First-principles data

HSE06 hybrid DFT gives a (1 0 0)-oriented surface of Nb2Rh5Pt5 intermetallic (C2/m) (t_film = 10.4 Å) a theoretical band-gap energy of 0.00 eV.
HSE06 hybrid DFT gives a (110) film of CoPt5 (about 8 Å thick ({100} on the underlying cubic axes), with Ir for the outermost Co) a theoretical band-gap energy of 0.00 eV.
DFT (PBEsol) predicts that the hafnium selenide Hf3Se (I-4) has a theoretical band-gap energy of 0.00 eV.
HSE06 hybrid DFT gives a (0 1 0)-oriented ordered Mg0.5Cd0.25Hg0.25Se surface (Cm) (t_film = 4.3 Å) a theoretical band-gap energy of 3.05 eV.
PBEsol+DMFT gives TaV5Ni2 intermetallic (P-4m2) a theoretical band-gap energy of 0.00 eV.
HSEsol+SOC predicts that a (1 1 0)-oriented surface of Ti2MoAl intermetallic (P4/mmm) (t_film = 6.8 Å) has a theoretical band-gap energy of 0.00 eV.
optPBE-vdW gives the barium rhodium arsenide Ba4RhAs (P-1) a theoretical band-gap energy of 0.00 eV.
HISS gives a (0 1 0)-oriented surface of calcium yttrium zirconium nitride Ca3YZr2N6 (C2/m) (t_film = 15.1 Å) a theoretical band-gap energy of 0.00 eV.
HSE06 hybrid DFT predicts that Pb5SSe5Sn (Pm) has a theoretical band-gap energy of 0.50 eV.
r2SCAN meta-GGA predicts that MgZr3Ti2 intermetallic (P4/mmm) has a theoretical band-gap energy of 0.00 eV.
PBEsol+D3(BJ) predicts that Mg3SSe2 (Cm) has a theoretical band-gap energy of 2.77 eV.
r2SCAN meta-GGA gives a (0 1 0)-oriented S3SbY surface (P2_1/m) (t_film = 12.2 Å) a theoretical band-gap energy of 1.68 eV.
rev-vdW-DF2 gives the tin oxide SnO2 (P-3m1) a theoretical band-gap energy of 1.67 eV. When SnO2 (P42/mnm) is measured, the band gap is 3.6 eV (300 K, optical).
HSEsol gives NbMoCo4 intermetallic (P-3m1) a theoretical band-gap energy of 0.00 eV.
PBE0-1/3 predicts that ordered Zn0.2Cd0.2Hg0.6S0.4Te0.6 (Pm) has a theoretical band-gap energy of 0.42 eV.
HSE06 hybrid DFT predicts that a (10-10)-oriented surface of cesium scandium cobalt bromide Cs2ScCoBr6 (P-3m1) (t_film = 19.7 Å) has a theoretical band-gap energy of 2.06 eV.